Calculated properties

At the r2SCAN+rVV10 level, SrS·2H2O (space group P4mm) shows a magnetic moment of 0.0 μ_B/atom. At the HSEsol level, CuInSnSe4 (space group #82) shows an enthalpy of formation of -0.5 eV atom⁻¹. According to r2SCAN+U, MgFe2TiO6 (space group #146) has a maximum local magnetic moment of 3.94 Bohr magnetons, a magnetisation μ_0M of 0.00 T and a FM stabilisation energy against the most favourable competing order of -159 meV per magnetic atom. At the HSE06 level, CaZnAs2 (space group #44) shows a computed bandgap of 0.2 eV. At the r2SCAN level, CsSi2BO6 (space group #6) shows an enthalpy of formation of -2.8 eV atom⁻¹. According to r2SCAN, NiPd (space group P4/nmm) has an enthalpy of formation of 0.0 eV atom⁻¹. According to HSE06, orthorhombic lanthanum tantalate has a computed minimum direct band gap of 5.02 eV. According to r2SCAN, PmRhIn5 (space group #123) has an enthalpy of formation of -0.6 eV atom⁻¹. According to PBE, HoAu3 (space group #51) has a bulk modulus of 107 GPa. According to r2SCAN+U, potassium tetratungstate (space group #42) has an enthalpy of formation of -2.2 eV atom⁻¹. According to r2SCAN, caesium lithium tungstate (space group #82) has a mean atomic volume of 21 Å^3/atom. At the r2SCAN level, RePS (space group #31) shows a magnetic moment of 0.0 μ_B/atom. According to a search for the whole electrode reaction (r2SCAN), in part estimated by learned potentials, Pu5Nb2O12 (space group #12) has an average potential for lithium uptake down to 0.05 V of 0.34 V. According to r2SCAN, LiFe6PdN2 (space group #123) (remark: the magnetic order is undecided) has a maximum local magnetic moment of 3.10 Bohr magnetons, a magnetisation μ_0M of 0.00 T, an absolute value of the spin polarization at E_F of 0.0 % and a FM stabilisation energy against the most favourable competing order of -4 meV per magnetic atom. According to a test of r2SCAN's magnetic order (no splitting calculated), IrOF2 (space group #15) has an average altermagnetic splitting ⟨ΔE⟩ from HSE06 of 0.000 eV. According to r2SCAN, FePd3 (space group P63/mmc) has a mean atomic volume of 14 Å^3/atom. At the r2SCAN level, GdRh2Si (space group R-3m) (remark: the magnetic order is undecided) shows a magnetic moment of 1.8 μ_B/atom. According to PBE, Pd3In7 (space group Im-3m) has a mean atomic volume of 22 Å^3/atom. At the r2SCAN level, Mg3Mo2B6 (space group #65) shows a magnetic moment of 0.0 μ_B/atom. At the r2SCAN+U level, CaNiTi2O6 (space group #146) shows a maximum local magnetic moment of 1.70 Bohr magnetons, a magnetisation μ_0M of 0.00 T and a FM stabilisation energy against the most favourable competing order of -1.8 meV per magnetic atom. At the HSE06 level, CsSnAs (space group #186) shows a computed minimum direct band gap of 0.68 eV. At the r2SCAN+rVV10 level, potassium tetrafluoroargentate(II) (space group #14) shows a mean atomic volume of 17 Å^3/atom. As measured, K2AgF4 (Cmce) has a volume of 17.95 Å³/atom (200 K, diffraction). According to r2SCAN+rVV10, Cs2KBiBr6 (space group C2/m) has an enthalpy of formation of -1.6 eV atom⁻¹. At the r2SCAN+U level, Cs3FeO4 (space group Pnma) shows a computed bandgap of 0.8 eV.